At the r2SCAN+rVV10 level, a B atom occupying an O lattice site (B_O) in tetragonal BaO₂ (I4/mmm, no. 139) (1 of 16 replaced) shows an energy of substitution of 3.2 eV.
According to HSE06+D3(BJ), BS₂ (P2₁/c, no. 14) has a calculated largest Eg near the Fermi energy of 3.305 eV and a calculated HOMO-LUMO gap of 3.305 eV.
According to DFT-HSE06, SnNa₂ICl₃ (Amm2, no. 38) has a formation energy per atom of -1.4 eV/atom.
According to PBEsol+SOC, a (100)-oriented surface of CuUPO (P4/nmm, no. 129) (t_film = 3.7 Å) (remark: doubtful: the cells may be in different spin or electronic states, so their differences needn't come from the stated change) has a magnetic moment of 0.4 Bohr magnetons per atom.
According to DFT-r2SCAN, the (10-10) surface of Cs4BeP2 (R-3m) (5.2 Å film) has a γ_surf of 0.2 J/m2.
According to DFT-HSE06, Pd₄V₃ (P6/mmm, no. 191) has a N(E) within ~0.4 eV of EF of 0.694 states/eV per atom.
At the LC-ωPBE level, an O atom occupying a N lattice site (O_N) in VNCl₄ (P-1, no. 2) (1 of 6 replaced) (remark: doubtful: differences from other cells or methods may come from unequal k-meshes, smearings or other settings) shows a max. atomic spin moment ms of 0.846 μB.
At the DFT (LDA) level, a (001)-oriented surface of Ti₆CN₃ (P2₁/m, no. 11) (t_film = 8.3 Å) (remark: doubtful: it includes the strain energy of another functional's geometry) shows a γ_surf of 2.9 J/m2.
According to DFT-HSE06, a (11-20)-oriented surface of 1T-PdSe₂ (t_film = 3.8 Å) has a work function of 4.5 eV. In experiments on PdSe2 (puckered pentagonal layered, Pbca), the work function is 4.88 eV (film, 20 layers, Kelvin probe force microscopy).
According to PET-OMAD-S (machine-learned potential), Sc₆Ge₂PTe₃ (C2/m, no. 12) has a Voigt–Reuss–Hill shear modulus of 52.17 GPa, a polycrystalline Young's modulus (Hill) of 127.1 GPa, a Voigt-Reuss-Hill Poisson ratio ν_VRH of 0.218, a longitudinal acoustic velocity (polycrystalline average) of 5.277 km s⁻¹, a polycrystalline shear wave velocity of 3.168 km s⁻¹ and an elastic-constant Debye temperature TD of 372.0 K.
At the DFT (LDA) level, a neutral vacant Sb site (Vac_Sb) in GaSc₄C₂Sb (P-6m2, no. 187) (periodic cell with 32 atoms) shows a N(E) within ~0.4 eV of EF of 0.485 states/eV per atom.
According to DFT-HSE06, a (001)-cut slab of SnTaTi (around 7 angstroms thick, outermost tin swapped out for aluminum) has a N(E) within ~0.2 eV of EF of 1.074 states/eV per atom.
At the DFT-r2SCAN level, γ-AlTi shows a lattice constant a of 2.810 Å and a lattice constant c of 4.066 Å. In the lab, AlTi (tetragonal P4/mmm) shows a = 2.831, c = 4.067 Å (phase in multiphase Ta-doped Ti-Al alloy, XRD Rietveld refinement).
According to PET-OMat-S (machine-learned potential), an As atom occupying a Sn lattice site (As_Sn) in a sheet of SnNiTiS₃ (1 of 6 replaced) has an energy of substitution of 0.1 eV.
According to DFT-HSE06, a (11-20)-oriented surface of FeNaCs₂H₆ (P-3m1, no. 164) (t_film = 9.2 Å) has a magnetic moment of 0.1 Bohr magnetons per atom.
According to DFT-r2SCAN, a neutral Ti vacancy (site 2 of 3) in Ti5C3P2 (R-3m) (40-atom cell) has a N(E) within ~0.4 eV of EF of 0.383 states/eV per atom.